{"formula": "Zr6AuSn2", "sg": "P-62m", "xc": "PBEsol", "average volume per atom [Å3/atom]": 21.8}
{"formula": "NaCa3Mn8O16", "sg": "Pm", "xc": "r2SCAN+U", "average volume per atom [Å3/atom]": 10.7}
{"formula": "In5Rh6Li", "sg": "P2/m", "xc": "r2SCAN", "average volume per atom [Å3/atom]": 16.0}
{"formula": "LiCu3SiTe2Se2", "sg": "Pnma", "xc": "r2SCAN", "average volume per atom [Å3/atom]": 21.5}
{"formula": "Zn2Cd2PSe2Br", "sg": "P-3m1", "xc": "r2SCAN+rVV10", "average volume per atom [Å3/atom]": 23.2}
{"formula": "RhMo2", "sg": "P21/m", "xc": "r2SCAN", "average volume per atom [Å3/atom]": 15.0}
{"formula": "germanium monosulfide", "sg": "R3m", "xc": "optB86b-vdW", "average volume per atom [Å3/atom]": 20.3, "lab value": "GeS (Pnma): volume = 20.48 Å³/atom (diffraction)"}
{"formula": "In3Dy4TlSe8", "sg": "R-3m", "xc": "r2SCAN+rVV10", "average volume per atom [Å3/atom]": 28.0}